Calculated properties

Formula & Space group & Case & Functional & Remark & Result & measured \\
\hline
In3SbS3 & R3c & - & r²SCAN+D4 & - & computed VBM–CBM gap 1.3 eV & - \\
Na$_{2}$Zn$_{2}$O$_{3}$ & P2$_{1}$/c & -3.6% (100) biaxial strain & PBEsol & - & average volume per atom 12 Å3/atom & unstrained Na2Zn2O3 (P21/c): volume 12.91 Å³/atom (diffraction) \\
MgCdZnO$_{3}$ & P3m1 & - & PBEsol & - & c$_{33}$ 218.3 GPa; c$_{44}$ 24.92 GPa; harmonic mean of the directional hole effective masses 0.428 m_e & - \\
Ga$_{5}$AlP$_{6}$ & Cm & - & PBEsol & - & shortest Ga nearest-neighbour distance 2.349 Å; distance from Ga to its farthest first-shell neighbor 2.364 Å & - \\
MgAl$_{2}$S$_{4}$ & Fd$\bar{3}$m & - & PBEsol & without LO-TO splitting & highest-frequency Γ mode without LO–TO splitting 423 cm^-1 & - \\
defect chalcopyrite ZnIn$_{2}$Te$_{4}$ & - & -1.6% (001) biaxial strain & HSE06@PBE & - & computed VBM–CBM gap 1.4 eV & unstrained ZnIn2Te4 (I-4): band gap 1.4 eV (roughly, a direct gap, at an unstated temperature, by optical absorption) \\
Ga$_{7}$P$_{6}$As & Cm & - & PBEsol & - & bulk elastic modulus 83 GPa & - \\
Ba & I4/mmm & - & PET-OMat-S (machine-learned potential) & - & bulk elastic modulus 8 GPa & Ba (bcc, Im-3m): bulk modulus 10.3 GPa \\
La2CdTiO6 & Fm-3m & - & PBEsol & without LO-TO splitting & highest-frequency Γ mode without LO–TO splitting 829 cm^-1 & - \\
Sc5In2N7 & I4/mmm & -1.5% uniaxial strain along [001] & PBE & - & average transverse strain 0.400 % & - \\
W$_{2}$Mo$_{2}$S$_{5}$Se$_{3}$ & - & isolated sheet, uniaxially strained in-plane by +3.6%, normal to a shortest lattice vector & r²SCAN & - & m$_{e}$* 0.37 m_e & - \\
TiSiC$_{2}$ & P3m1 & +3% (0001) biaxial strain & LDA & doubtful & harmonic mean of the directional hole effective masses 1.415 m_e & - \\
rock salt NaH & - & +1% (001) biaxial strain & SCAN & - & total energy per atom referenced to zero strain 0.331 meV/atom; average in-plane stress (tensile positive) 0.537 GPa & - \\
WMoS$_{2}$Se$_{2}$ & Pm & - & r²SCAN+D3(BJ) & - & computed direct gap E$_{g}$,dir 1.413 eV & WMoS2Se2 (alloy, P63/mmc): optical gap 1.74 eV (nanostructure, UV-Vis absorbance) \\
TaSbO$_{5}$ & Cmmm & at a pressure of 5 GPa & PBE & - & computed direct gap E$_{g}$,dir 0.589 eV & - \\
normal spinel MgGa$_{2}$O$_{4}$ & - & -1% (001) biaxial strain & PBE & doubtful & harmonic mean of the directional hole effective masses 1.507 m_e & - \\
LiMgZnMn$_{3}$O$_{8}$ & R3m & -1.5% (0001) biaxial strain & PBEsol & - & out-of-plane strain ε$_{⊥}$ for the (0001) orientation 1.076 % & - \\
TaNbN2 & C2/m & -2.4% uniaxial strain along [100] & PBE & - & computed VBM–CBM gap 0.0 eV & - \\
MnFe2Ni3P2 & C2 & - & PBE & - & largest on-site spin moment 2.330 Bohr magnetons & - \\
LaYAl$_{2}$O$_{6}$ & I$\bar{4}$2m & -1.5% (001) biaxial strain & r²SCAN & - & out-of-plane strain ε$_{⊥}$ for the (001) orientation 1.157 % & - \\
V2TaMoP4 & P-6m2 & -2% biaxial strain in the (0001) plane & PBE & - & out-of-plane strain ε$_{⊥}$ for the (0001) orientation 1.498 % & - \\
Re$_{3}$Ir & I4/mmm & -1% (001) biaxial strain & PBE & - & density of states within about 0.2 eV of the Fermi energy 0.733 states/eV per atom; average Fermi velocity 5.749 10⁵ m/s; total energy per atom referenced to zero strain 6.174 meV/atom; average in-plane stress (tensile positive) -7.075 GPa & - \\
B1 CaS & - & - & r²SCAN & - & average volume per atom 23 Å3/atom & volume 23.03 Å³/atom (diffraction) \\
ordered Sc$_{0.875}$Al$_{0.125}$N & C2/m & uniaxial strain ε = +1.2% along [100] & SevenNet-0 (machine-learned potential) & - & total energy per atom referenced to zero strain 1.075 meV/atom; uniaxial stress (tension positive) 2.530 GPa & - \\
tetragonal Mn$_{2}$Sb & - & (001) biaxial strain, ε$_{∥}$ = -2.4%, ε$_{⊥}$ = 0 & PBE & - & mean distance to the closest neighbouring atom 2.642 Å; shortest Sb nearest-neighbour distance 2.701 Å; distance from Sb to its farthest first-shell neighbor 2.749 Å & - \\
D022 TaAl$_{3}$ & - & uniaxial strain ε = -2% along [001] & EAM (force field) & - & average volume per atom 17 Å3/atom & unstrained TaAl3 (I4/mmm): volume 15.75 Å³/atom (293 K, diffraction) \\
KI & - & isolated sheet & HSEsol & - & computed direct gap E$_{g}$,dir 5.081 eV & - \\
ZnHfO3 & R3c & - & PET-MAD-S 1.6 (machine-learned potential) & - & average volume per atom 12 Å3/atom & - \\
ordered AlAs$_{0.2}$Sb$_{0.8}$ & P4/mmm & - & optB86b-vdW & doubtful: it includes the strain energy of another functional's geometry & E$_{f}$ 0.2 eV per atom & - \\
Pb$_{2}$TiSnO$_{6}$ & P4/mmm & at a pressure of 15 GPa & PBEsol & - & ΔV/V -6.996 % & - \\
Au$_{3}$Ag$_{2}$In$_{2}$Bi$_{3}$ & C2/m & +1.5% shear deformation between [100] and [010] & PBEsol & - & mean distance to the closest neighbouring atom 2.820 Å; shortest Au nearest-neighbour distance 2.745 Å; distance from Au to its farthest first-shell neighbor 3.198 Å & - \\
alpha-PbO2-type SnO$_{2}$ & - & - & PBE & - & Hill shear modulus 78.18 GPa; modulus of elasticity (Hill average) 203.0 GPa; ΔE relative to the rutile structure 18.04 meV/atom & SnO2 (P42/mnm): Young's modulus 263 GPa (298 K); SnO2 (rutile, P42/mnm): shear modulus 101.8 GPa \\